Ni3Sn4 [C2/m] / MACE-MPA-0 (machine-learned potential) / ΔH_f -0.24 eV/atom [experiment: formation enthalpy -168 kJ/mol]
Zn4Pd2GaAl [P-6m2] / PET-OMat-S (machine-learned potential) / ΔH_f -0.37 eV/atom
NbMoSi2C4 [P3m1], P3m1 configuration, 30% heteroatomic pairs / mBEEF (remark: doubtful: it includes the strain energy of another functional's geometry) / ΔH_f 0.15 eV/atom
Zr6RuCd2 [P-62m] / DFT (LDA) / ΔH_f -0.19 eV/atom
AuCuBi2O2Se2 [P-4m2] / LAK / ΔH_f -0.63 eV/atom
rhombohedral ZnIn2S4 [R3m] / rev-vdW-DF2 / ΔH_f -0.67 eV/atom
InBiTe2 [C2/c] / DFT-PBEsol / ΔH_f -0.03 eV/atom
NaHf2Cl6 [P-31m] / SevenNet-0 (machine-learned potential) / ΔH_f -1.62 eV/atom